Simulation summary

Compound; Symmetry; Case; Theory; Remark; Result; observed
GaCrMgS4; Imma; neutral Ga-on-Cr antisite defect, 28-atom host supercell; GW (G0W0 from r²SCAN); -; "calculated widest gap near the Fermi level 1.934 eV; calculated gap between filled and empty levels 1.934 eV"; -
Pt2La3Ca; Pmc21; -; SG4; doubtful: it includes the strain energy of another functional's geometry; formation energy -0.7 eV/atom; -
SnCu2Br6; R-3; -; rVV10; without LO-TO splitting; highest zone-center phonon frequency 201 cm-1; -
ScO2; C2/m; As substituting for O (next to 4 Sc), 1 in 16; HSE06; -; substitution energy 5.7 eV; -
HfZn3Al3; R-3m; -; SevenNet-0 (machine-learned potential); -; formation energy -0.1 eV/atom; -
WTaZrHfSi2; Pmn21; -; TM; -; density of states within about 0.4 eV of the Fermi level 0.284 states/eV per atom; -
W2O3IBr3; Cm; -; HSE06; -; calculated band gap 0.0 eV; -
Pt6MnTi5; Immm; -; SevenNet-0 (machine-learned potential); -; formation energy -0.9 eV/atom; -
MnNi5; Fmmm; -; PBEsol; doubtful: it relaxed to a cell whose proportions differ from the given one's by over 8%; "density of states within about 0.4 eV of the Fermi level 1.371 states/eV per atom; spin polarisation near the Fermi level -42.50 %; largest spin moment on one atom 2.700 μB"; -
ordered SnS1.5Se0.5; -; I replacing Se in a sheet, 1/6 substitution; r²SCAN; doubtful; substitution energy 0.3 eV; -
OsHfAs (10-10) surface; P-62m; 22.5 Å thick layer; r²SCAN; -; density of states within about 0.2 eV of the Fermi level 0.448 states/eV per atom; -
Sn5Ge4Si3; Cm; Bi substituting for Sn (next to 1 Ge and 3 Sn), 1 in 15; r²SCAN; -; substitution energy 0.7 eV; -
NbHf4N5 (001) surface; I4/m; 9.0 Å thick layer; PBEsol; -; work function 2.4 eV; -
Zn2Hg3BeTe6; Cm; Bi replacing Te (next to 1 Hg and 3 Zn), 1/18 substitution; r²SCAN+SOC; doubtful: it includes the strain energy of another functional's geometry; substitution energy 1.7 eV; -
Sc4AsSe4; I4/m; -; BEEF-vdW; -; volume 23 Å³/atom; -
Au8PdMg2 (110) surface; C2/m; 11.6 Å thick layer; mBEEF; doubtful: it includes the strain energy of another functional's geometry; surface energy 1.1 J/m2; -
Ti3WGeSi7; P2; neutral Ti vacancy (next to 10 Si, 2 Ti and 2 W), 36-atom cell, from the pure elements; PET-OMat-S (machine-learned potential); -; formation energy 3.7 eV; -
Al2Ru (001) surface; I4/mmm; 12.6 Å thick layer; r²SCAN; -; calculated band gap 0.0 eV; bulk Al2Ru (Fddd): band gap 0.3 eV (polycrystal, 95% dense, Arrhenius fit of resistivity above 500 K)
ordered PbS0.25Se0.25Te0.5 (010) surface; C2/m; 8.8 Å thick layer; r²SCAN; -; "mean distance to the nearest neighbour 2.868 Å; distance between the film's outermost nuclei 6.979 Å; shortest distance between two atoms 2.738 Å"; -
V2CuF12; P-1; 2D sheet, 1 monolayer; PET-OMat-S+D3(BJ) (machine-learned potential); -; cleavage energy 0.2 J/m2; -
YSc4AlN6; Pm; neutral Sc vacancy (site 2 of 4), 24-atom cell; PBEsol; doubtful: it relaxed to a cell whose proportions differ from the given one's by over 8%; "net spin moment of the cell 0.555 μB; largest spin moment on one atom 0.136 μB"; -
Rb2CdZn2S4; C2/m; -; PET-OMat-S+D3(BJ) (machine-learned potential); without LO-TO splitting; highest zone-center phonon frequency 309 cm-1; -
lutetium(III) telluride (Lu2Te3); Fddd; (001) surface, 12.6 Å thick layer; SOGGA; -; electron affinity 3.9 eV; -
ZnScY2 (110) surface; P4mm; 7.3 Å thick layer; r²SCAN+SOC; -; work function 3.1 eV; -
SnGe9; Cm; In substituting for Ge (site 4 of 5), 1 in 27; HSE06; -; density of states within about 0.4 eV of the Fermi level 0.121 states/eV per atom; -
GaZnCuIr; -; thin (100)-oriented layer, approx. thickness 10 Å, Li instead of the outermost Cu; r²SCAN; doubtful; density of states within about 0.2 eV of the Fermi level 0.342 states/eV per atom; -
FeTaGe; P63mc; Mo replacing Ta, 1/12 substitution; PET-OMat-S (machine-learned potential); -; substitution energy 0.5 eV; -
monoclinic tungsten diphosphide; -; Rh replacing W, 1/12 substitution; HISS; -; density of states within about 0.4 eV of the Fermi level 0.156 states/eV per atom; -
BaScIrO6; P312; (11-20) surface, 8.0 Å film; HSE06; -; calculated band gap 0.0 eV; -
Th2Al2C3; Pnnm; (010) surface, 5.8 Å film; r²SCAN; -; electron affinity 3.0 eV; -
NaCuBrI; P3m1; (11-20) surface, 6.5 Å film; HISS; doubtful: it includes the strain energy of another functional's geometry; surface energy 0.1 J/m2; -
Ni5Ge3; P63/mcm; Al replacing Ge, 1/12 substitution; HISS; -; density of states within about 0.4 eV of the Fermi level 0.236 states/eV per atom; -